Computed values

Q: What does PBE+U give for Ba4MnRe2O12 [R-3m]?
A: The volume per atom is 14.4 Å^3/atom.

Q: What does GW (G0W0@PBE) give for cubic perovskite SrSnO₃ (under uniaxial strain of +2% in the [001] direction)?
A: The calculated band-gap energy is 2.20 eV.
In the lab, unstrained SrSnO3 (Pnma) shows a band gap of 3.9 eV (powder, 295 K, UV-Vis-NIR reflectance).

Task: estimate the PET-OMat-S (machine-learned potential) result for TiO₂(B) (-3% (001) biaxial strain).
Answer: volume per atom 11.9 Å^3/atom
Measurements on unstrained TiO2 (P42/mnm) find a volume of 10.41 Å³/atom (diffraction).

Task: estimate the PBE+D3(BJ) result for WSeS [Cm, #8] ((001) in-plane biaxial strain of +2%, no out-of-plane cell relaxation).
Answer: ⟨d_NN⟩ 2.462 Å, minimum first-shell distance around S 2.415 Å and maximum distance from S to its first-shell neighbors 2.424 Å

Q: What does r2SCAN give for Pb2ZnS2Se [P3m1]?
A: The calculated band-gap energy is 0.19 eV.

Task: estimate the r2SCAN result for Ti₃VO₈ [C222, #21].
Answer: magnetic moment 0.08 Bohr magnetons per atom

Task: estimate the PBEsol result for Ba₂CoCuO₆ [P3̄m1, #164] (under uniaxial strain of -3% in the [0001] direction).
Answer: cell parameter a 5.653 Å, cell parameter along the c axis 4.666 Å, density 6.342 g/cc, ⟨d_NN⟩ 2.061 Å, minimum first-shell distance around Co 1.862 Å and maximum distance from Co to its first-shell neighbors 1.862 Å

Q: What does PBE give for InGaBAs₃ [P3m1, #156]?
A: The density is 5.232 g/cc, the ⟨d_NN⟩ is 2.325 Å, the cell parameter a is 3.950 Å, the cell parameter along the c axis is 9.870 Å and the average of the 4 shortest interatomic distances from the B site is 2.289 Å.

Q: What does MACE-MPA-0 (machine-learned potential) give for Zn4SSeTe2 [P3m1]?
A: The elastic constant C44 is 17.35 GPa, the Voigt-Reuss-Hill Poisson ratio ν_VRH is 0.315, the longitudinal sound velocity v_l (polycrystalline) is 3.868 km s⁻¹, the transverse acoustic velocity v_T in polycrystalline form is 2.009 km s⁻¹ and the Debye temperature derived from elastic moduli is 226.4 K.

Q: What does LDA give for Pb₂STe [Pm, #6]?
A: The electron effective mass is 0.58 m_e.

Q: What does PBE give for CdZnS₂ [I4̄2d, #122]?
A: The G_VRH is 24.04 GPa, the isotropic Young's modulus in the Voigt–Reuss–Hill (VRH) scheme is 63.77 GPa, the elastic constant C11 is 81.70 GPa, the elastic constant C12 is 51.99 GPa and the elastic constant C13 is 51.41 GPa.

Task: estimate the PBE result for TaMoTe₄ [P2/m, #10].
Answer: average DOS within approximately ±0.2 eV of the Fermi level 0.555 states/eV per atom